First-principles data

Li2MgS2 [P4_2/nmc] by r2SCAN => magnetic moment 0.0 μB/atom
BaSiH2 [P2_1/m] by HSE06 => magnetic moment 0.0 μB/atom
AuS2I [P-1] by r2SCAN+D4 => magnetic moment 0.0 μB/atom
BeSiN2 [Cmmm] by r2SCAN => magnetic moment 0.0 μB/atom
SnGeS2 [P6_3mc] by r2SCAN+rVV10 => magnetic moment 0.0 μB/atom
SrTaSbO6 [P312] by r2SCAN => magnetic moment 0.0 μB/atom
CsNa5S3 [P-3m1] by r2SCAN => magnetic moment 0.0 μB/atom
Ba2FeMoO6 [P4/mmm] by r2SCAN (remark: the magnetic order is undecided) => magnetic moment 0.4 μB/atom [measured: Ba2FeMoO6 (Fm-3m): saturation moment per atom = 0.36 μB (powder, SQUID magnetometry)]
Mg4CdS5 [I4/mmm] by HSEsol => magnetic moment 0.0 μB/atom
Mg3H(BH4)5 [Cc] by r2SCAN => magnetic moment 0.0 μB/atom
Nb2Mn3Si [P6_3/mmc] by r2SCAN (remark: the magnetic order is undecided) => magnetic moment 0.0 μB/atom
BeWN2 [Pnnm] by r2SCANh => magnetic moment 0.0 μB/atom
Pd2I5Br [P-1] by r2SCAN+rVV10 => magnetic moment 0.0 μB/atom
CsYSe2 [P6_3/mmc] by PBE => magnetic moment 0.0 μB/atom
Ta9S [P4/nmm] by r2SCAN+rVV10 => magnetic moment 0.0 μB/atom
CuFeBr4 [P-42c] by r2SCAN+rVV10 => magnetic moment 0.0 μB/atom
La3CN [C2/m] by HSE06 => magnetic moment 0.3 μB/atom
CsVS2 [I-42d] by PBE => magnetic moment 0.5 μB/atom
LiRuBrF5 [P4/n] by r2SCAN+rVV10 => magnetic moment 0.0 μB/atom
LaAl2Ge2 [P-3m1] by PBEsol => magnetic moment 0.0 μB/atom
NaAlGeSe4 [I-4] by r2SCAN+rVV10 => magnetic moment 0.0 μB/atom
RbK5S3 [Imm2] by r2SCAN+rVV10 => magnetic moment 0.0 μB/atom
Ba18Dy7Ga5O36 [P-3] by HSE06 (remark: 4f moments left out) => magnetic moment 0.0 μB/atom
BeB2O4 [I-42d] by PBE => magnetic moment 0.0 μB/atom
LiZr2Tc [P4/mmm] by r2SCAN => magnetic moment 0.2 μB/atom
NiO(OH) [P21] by r2SCAN+U => magnetic moment 0.2 μB/atom
GaSiS [R-3m] by r2SCAN+rVV10 => magnetic moment 0.0 μB/atom
Cu5Ga3O8 [R-3m] by r2SCAN => magnetic moment 0.0 μB/atom
Mg2VReO6 [R3] by r2SCAN => magnetic moment 0.0 μB/atom
Sc3Ti2Pt3 [P6_3/mcm] by r2SCAN => magnetic moment 0.3 μB/atom
Cs2NiH4 [I4/mmm] by r2SCAN => magnetic moment 0.0 μB/atom
ZrCoRuAl [I-4m2] by r2SCAN => magnetic moment 0.0 μB/atom